PBEsol predicts that ZnAl2SnN4 (space group I-42m) (remark: without LO-TO splitting) has a top optical phonon of 669 cm-1.

r2SCAN gives beta-Sn (space group I41/amd) (+1.5% uniaxial strain along [100]) a density of states within about 0.2 eV of the Fermi level of 0.447 states/eV per atom, a mean Fermi velocity of 13.19 10⁵ m/s, an energy relative to the unstrained cell of 0.989 meV/atom and a uniaxial stress, positive in tension of 0.866 GPa.

TM predicts that CdHg2Se3 (space group P3m1) has a calculated band gap of 0.0 eV.

r2SCAN predicts that Ti2CuB2 (space group P4/mbm) has a density of states within about 0.2 eV of the Fermi level of 0.502 states/eV per atom.

PBEsol predicts that MgY3N (space group Pm-3m) has an energy of formation of -0.8 eV/atom.

PBEsol+DMFT gives ZrTi2AgN (space group P4/mmm) a largest lasting moment of a d shell in the paramagnet of 0.283 μB, a largest instantaneous moment of a d shell of 1.613 μB and a mass enhancement of the quasiparticles of 1.308.

PET-MAD-S 1.6 (machine-learned potential) predicts that BaCaMg (space group Imma) has a lowest optical phonon at the zone centre (negative if imaginary) of 53.09 cm⁻¹.

HSEsol gives RbIrS2 (space group R-3m) a calculated band gap of 0.0 eV.

rVV10 predicts that Ti3Te2 (space group I4/mmm) has a density of states within about 0.4 eV of the Fermi level of 0.931 states/eV per atom.

HSE06 gives VNb (space group P4/nmm) an energy of formation of 0.1 eV/atom.

r2SCAN predicts that ordered Cd0.25Hg0.5Mg0.25Te (space group I-4) has a hole mass (harmonic mean over directions) of 0.177 m_e.

PBEsol predicts that Cs3PS4 (space group I-43m) (remark: doubtful: the cell is unstable against strain in DFT) has an elastic constant C11 of 35.55 GPa, an elastic constant C12 of 4.60 GPa and an elastic constant C44 of -5.73 GPa.

PET-OMat-S (machine-learned potential) gives YCoAl2 (space group Cmcm) (remark: without LO-TO splitting) a top optical phonon of 335 cm-1.

PBEsol gives D022 ZrAl3 (space group I4/mmm) a density of states within about 0.2 eV of the Fermi level of 0.345 states/eV per atom and a mean Fermi velocity of 5.895 10⁵ m/s.

PET-OMAD-S (machine-learned potential) predicts that CaYPtGa (space group Amm2) has a bulk modulus of 65 GPa.

HSE06 gives Co2AgSn4 (space group R-3m) an energy of formation of 0.1 eV/atom.

HISS gives ordered Ta1.5Nb0.5GaB (space group Cm) a calculated band gap of 0.0 eV.

rMGGAC predicts that KHg2InSe4 (space group I222) (+1.5% shear strain between [100] and [010]) (remark: doubtful: the run may have ended in a false, metastable or unconverged electronic or spin state) has a calculated smallest direct gap of 2.375 eV.

PBEsol gives CsLiSe (space group P4/nmm) a volume of 28 Å³/atom.

PBEsol predicts that ScAl5N6 (space group P3m1) (+3% biaxial strain in the (0001) plane) has a lowest optical phonon at the zone centre (negative if imaginary) of 102.6 cm⁻¹, a mean lattice thermal conductivity at 300 K of 77.34 W/(m K), a lattice thermal conductivity across the c axis at 300 K of 96.42 W/(m K) and a mean lattice thermal conductivity at 300 K with a single isotope of each element of 77.39 W/(m K).

PBEsol+D3(BJ) predicts that cubic perovskite CsHgF3 (space group Pm-3m) (-3.6% biaxial strain in the (111) plane) has a volume of 18 Å³/atom. Experiment gives unstrained CsHgF3 (Pm-3m) a volume of 19.09 Å³/atom (diffraction).

HSE06 gives Sm6ZnCu2Al3 (space group Cmmm) a net moment of 3.0 μB/atom.

HISS predicts that Ca2Li2SeTeF2 (space group P4mm) has a lowest optical phonon at the zone centre (negative if imaginary) of 78.57 cm⁻¹.

PET-OMAD-S (machine-learned potential) predicts that ZrV5N6 (space group P-3m1) has a bulk modulus of 292 GPa.